DFT results

Formula  Symmetry  Functional  Volume [Å³/atom]  experiment
pyrite-type nickel diselenide  Pa-3  OFR2  16.8  volume = 17.67 Å³/atom (diffraction)